Simulation summary

According to RS-DDH, Ca2AuO2Cl in R-3m (-1% biaxial strain in the (0001) plane) (remark: doubtful: the k-points may have missed a band edge, or a crossing of bands) has a theoretical band gap of 4.75 eV.

According to GGA-PBEsol, BaAl2Hf2O8 in P-3 has a theoretical Eg^dir of 4.371 eV.

At the HISS+SOC level, MgZr3N4 in Pm-3m shows a DOS within ~0.2 eV of EF of 0.129 states/eV per atom, a GH of 184.8 GPa, a Hill-averaged Young's modulus of 449.5 GPa, a c11 of 511.4 GPa, a c12 of 140.1 GPa and a c44 of 184.3 GPa.

At the GAM level, Hg2GeTe4 in I-4 shows a theoretical band gap of 0.17 eV. Experimentally, Hg2GeTe4 (I-4) has a band gap of 0.4 eV (polycrystal, Goldsmid-Sharp estimate from the measured Seebeck maximum).